Al3As2BP2 (space group P3m1), O_i× defect, 32-atom cell, from the pure elements by SevenNet-l3i5 (machine-learned potential) (remark: doubtful) → formation energy E_f -2.58 eV
Fe2Si (space group I4/mmm), Ge_Si defect, 1 in 9 by PBEsol → density of states N(E) averaged over approximately E_F ± 0.4 eV 0.872 states/eV per atom, degree of spin polarisation around E_F 21.84 %, net spin magnetization integrated over the cell 20.62 μB, highest spin moment of any atom 1.226 μB
In3Ni2 (space group P-3m1) by PBEsol → density of states N(E) averaged over approximately E_F ± 0.2 eV 0.323 states/eV per atom
GeHfO4 (space group Cmmm) by MACE-MPA-0+D3(BJ) (machine-learned potential) → ΔH_f -2.75 eV per atom
Zn2NCl (space group R3m) by LDA → calculated energy band gap 0.00 eV [measured: Zn2NCl (Pna21): band gap 3.21 eV]
clausthalite (PbSe), Ge_Pb defect, 1 in 16 by PET-OMat-S (machine-learned potential) → substitution energy 0.84 eV
zinc-blende CdSe(110) slab, 11.0 Å film by r2SCAN → valence band maximum below the vacuum level 5.97 eV [measured: CdSe (wurtzite, P63mc): ionisation energy 6.62 eV ((110) face, photothreshold)]
α-quartz GeO2 (space group P3221), (0001) surface, 9.5 Å film by PBE+D3 → electron affinity χ 4.55 eV
beta-Ge3N4 by PBEsol0 → calculated maximum gap around the Fermi energy 4.430 eV, calculated HOMO-LUMO gap 4.430 eV
AsGa2InSb2 (space group P3m1), Sn_Sb defect (next to 1 Ga and 3 In), 1 in 8 by BLYP → density of states N(E) averaged over approximately E_F ± 0.4 eV 0.119 states/eV per atom
Hf3P2(010) slab (space group Pnma), 3.6 Å film by PBEsol → calculated energy band gap 0.00 eV
FeSi-type GaPt(001) slab, 7.5 Å film by r2SCAN → density of states N(E) averaged over approximately E_F ± 0.2 eV 0.291 states/eV per atom